With r2SCAN, we obtain for trigonal CdHgSSe in P3m1, #156 (remark: doubtful: the gap is so narrow that the bands may be inverted) a mean electron effective mass of 0.03 electron masses. With PBEsol, we obtain for Ga2PAs in Cm (+1.6% uniaxial strain along [001]) a hole mass (harmonic mean over directions) of 0.166 m_e, an energy relative to the unstrained cell of 1.682 meV/atom and a uniaxial stress, positive in tension of 1.681 GPa. Calculations on tetragonal Sc2GaN3 in P4/mmm, #123 with HSEsol yield a theoretical band gap of 1.2 eV. Calculations on rhombohedral Zr3N in R-3c, #167 ((0001) biaxial strain, ε∥ = -2.25%, ε⊥ = 0) with r2SCAN yield a density of states at the Fermi level of 0.770 states/eV per atom, an energy relative to the unstrained cell of 20.11 meV/atom and a mean in-plane stress, positive in tension of -8.175 GPa. Calculations on monoclinic GeTi2O6 in C2, #5 with PBEsol yield a lowest optical phonon at the zone centre (negative if imaginary) of 81.00 cm⁻¹, a mean electronic relative permittivity of 3.425 and a long-wavelength refractive index (mean over directions) of 1.851. Calculations on cubic Pb4SeS3 in Pm-3m, #221 ((001) biaxial strain, ε∥ = +2.4%, ε⊥ = 0) with PBE yield a mean distance to the nearest neighbour of 3.032 Å, a shortest distance from Se to its first shell of neighbours of 3.032 Å and a longest distance from Se to its first shell of neighbours of 3.105 Å. Calculations on rhombohedral Ga3AlAs4 in R3m, #160 with PBEsol yield a theoretical band gap of 0.6 eV. Experimentally, Ga0.75Al0.25As (alloy, F-43m) has a band gap of 1.81 eV (film, 300 K, direct, reflectivity). With r2SCAN, we obtain for tetragonal ThFe4Al8 in I4/mmm, #139 (remark: doubtful) a bulk modulus of 117 GPa. With PBEsol, we obtain for ZrMoN2 in P-6m2 a formation energy of -1.1 eV per atom. Calculations on hexagonal WReS2Te2 in P-6m2, #187 with PBE+D3(BJ) yield a volume of 21 Å³ per atom. Calculations on hexagonal Au3Cu3Sn2 in P-6m2, #187 (+1% biaxial strain parallel to (0001)) with LDA yield a density of states within about 0.2 eV of the Fermi level of 0.269 states/eV per atom. Calculations on tetragonal Ba2TiSnO6 in P4mm, #99 (+1% biaxial strain parallel to (001)) with PBE yield a strain normal to the (001) plane of -0.868 %. With LDA, we obtain for rhombohedral Al2PAs in R3m, #160 (-2% biaxial strain parallel to (0001)) a hole mass (harmonic mean over directions) of 0.301 m_e. Calculations on rock-salt vanadium mononitride in Fm-3m, #225 with LDA yield a volume of 8 Å³ per atom. Experiment gives it a volume of 8.79 Å³/atom (diffraction). Calculations on hexagonal Pd4GeSi in P-6m2, #187 (P = 6 GPa) with PBE yield a lattice constant a of 4.225 Å, a lattice constant c of 5.579 Å, a density of 10.13 g/cm³, a mean distance to the nearest neighbour of 2.544 Å, a shortest distance from Si to its first shell of neighbours of 2.440 Å and a longest distance from Si to its first shell of neighbours of 2.440 Å. With PBEsol, we obtain for orthorhombic RuMo3Si8 in Cmmm, #65 (ε_[010] = -2%, uniaxial) a lattice constant a of 6.877 Å, a lattice constant b of 14.51 Å, a lattice constant c of 3.559 Å, a density of 5.737 g/cm³, a mean distance to the nearest neighbour of 2.483 Å and a shortest distance from Si to its first shell of neighbours of 2.467 Å. With PBE, we obtain for rhombohedral LuNiFeO4 in R3m, #160 (-2% biaxial strain parallel to (0001)) a density of states within about 0.2 eV of the Fermi level of 0.568 states/eV per atom, a spin polarisation near the Fermi level of -81.36 %, a largest spin moment on one atom of 2.611 μB, an energy relative to the unstrained cell of 6.569 meV/atom and a mean in-plane stress, positive in tension of -4.665 GPa. Calculations on hexagonal MoWS2Se2 in P-6m2, #187 (-0.75% biaxial strain parallel to (0001)) with PET-MAD-S 1.6+D3(BJ) (machine-learned potential) yield a volume of 19 Å³ per atom. Calculations on rhombohedral Al2AsSb in R3m, #160 with LDA yield a lattice constant a of 4.162 Å, a lattice constant c of 20.44 Å, a density of 4.072 g/cm³, a mean distance to the nearest neighbour of 2.502 Å, a shortest distance from Al to its first shell of neighbours of 2.450 Å and a longest distance from Al to its first shell of neighbours of 2.645 Å. Calculations on orthorhombic TaNb3N4 in Pmm2, #25 with r2SCAN yield a density of states within about 0.4 eV of the Fermi level of 0.084 states/eV per atom and an energy relative to the Fmm2 order of -0.229 meV/atom. Calculations on hexagonal cadmium(II) sulfide (CdS) in P63mc, #186 (P = 1.5 GPa) with PBE (remark: without LO-TO splitting) yield a highest zone-center phonon frequency of 292 cm⁻¹. In experiments on CdS (F-43m), the highest zone-centre phonon is 246 cm⁻¹ (film, 4.1 nm, 100 K, in situ resonant Raman). With PBEsol, we obtain for hexagonal GaInO3 in P63/mmc a volume of 12 Å³ per atom. In the lab, GaInO3 (P63/mmc) shows a volume of 11.42 Å³/atom (diffraction). With PBEsol, we obtain for HfTiVN3 in P-3m1 (P-3m1 order with 33% unlike pairs) a density of states within about 0.4 eV of the Fermi level of 0.499 states/eV per atom and an energy relative to the P3m1 order of -1.319 meV/atom. Calculations on cubic Y4PSe3 in Pm-3m, #221 (with the lattice vectors of Y4PTe3) with PBE yield a shear modulus (Hill average) of 26.08 GPa, a Young's modulus (Hill average) of 63.57 GPa, an elastic constant C11 of 84.97 GPa, an elastic constant C12 of 14.01 GPa and an elastic constant C44 of 21.19 GPa.